Mn5FeGe2 in Amm2 by PBEsol -> average volume per atom 11.5 Å3/atom
Si7C6Ge in R3m, at 2 GPa by rev-vdW-DF2 -> average volume per atom 11.7 Å3/atom
NbMoS3Se in P3m1, +2.4% biaxial strain in the (10-10) plane by rev-vdW-DF2 -> average volume per atom 19.9 Å3/atom
GaAlAsSb in R3m by PBE -> average volume per atom 26.7 Å3/atom
Ni$_{4}$CuAl$_{5}$ in P4/m by vdW-DF -> average volume per atom 12.7 Å3/atom
As$_{3}$GaN$_{4}$ in P3m1 by SevenNet-l3i5 (machine-learned potential) -> average volume per atom 15.5 Å3/atom
Sc3AlN4 in R-3m by PET-OMAD-S (machine-learned potential) -> average volume per atom 10.4 Å3/atom
MgZnSe$_{2}$ in R3m by LDA -> average volume per atom 23.3 Å3/atom
VSSe in P3m1 by PBE+D3(BJ) -> average volume per atom 17.8 Å3/atom
spinel nickel germanate, biaxially strained by +0.8% in the (001) plane by PET-OMat-S (machine-learned potential) -> average volume per atom 10.3 Å3/atom
In$_{2}$GaAs$_{3}$ in P6$_{3}$mc, biaxially strained by -0.5% in the (0001) plane by PBEsol+D3(BJ) -> average volume per atom 25.4 Å3/atom
AuCoSn$_{2}$ in P3m1, biaxially strained by +1% in the (0001) plane by PBEsol -> average volume per atom 19.2 Å3/atom
MgO (magnesium oxide) in F$\bar{4}$3m by r2SCAN -> average volume per atom 11.9 Å3/atom [experiment: MgO (Fm-3m): volume 9.35 Å³/atom (300 K, diffraction)]
InGaPAs in Pmm2, biaxially strained by +0.75% in the (001) plane by MACE-MPA-0+D3(BJ) (machine-learned potential) -> average volume per atom 24.5 Å3/atom
NbAsO$_{5}$ (niobium oxide arsenate) in P4/nmm by MACE-MPA-0+D3(BJ) (machine-learned potential) -> average volume per atom 13.5 Å3/atom
WMo3Te8 in Imm2, -0.5% biaxial strain in the (010) plane by rev-vdW-DF2 -> average volume per atom 25.2 Å3/atom
Hf2Zr3O10 in R-3m, at 6 GPa by SevenNet-0 (machine-learned potential) -> average volume per atom 10.9 Å3/atom
3R graphite (carbon), biaxially strained by +2% in the (0001) plane by LDA -> average volume per atom 8.7 Å3/atom [experiment: unstrained C (R-3m): volume 8.74 Å³/atom (diffraction)]
Ag$_{5}$CdPb$_{2}$ in Pmm2 by PBEsol -> average volume per atom 20.0 Å3/atom
Ga$_{7}$AlSb$_{3}$As$_{5}$ in Cm by PBEsol -> average volume per atom 24.9 Å3/atom
CdI$_{2}$ (cadmium iodide) in R$\bar{3}$m by PBE+D3(BJ) -> average volume per atom 35.6 Å3/atom [experiment: CdI2 (P3m1): volume 35.48 Å³/atom (diffraction)]
Ba$_{3}$HfTi$_{2}$O$_{9}$ in Pmm2 by r2SCAN -> average volume per atom 13.5 Å3/atom
CsAgF3 in I4/mcm by r2SCAN -> average volume per atom 17.5 Å3/atom [experiment: volume 17.94 Å³/atom (diffraction)]
2H-YCuO$_{2}$ in P6$_{3}$/mmc, at a pressure of 3 GPa by PBE -> average volume per atom 15.2 Å3/atom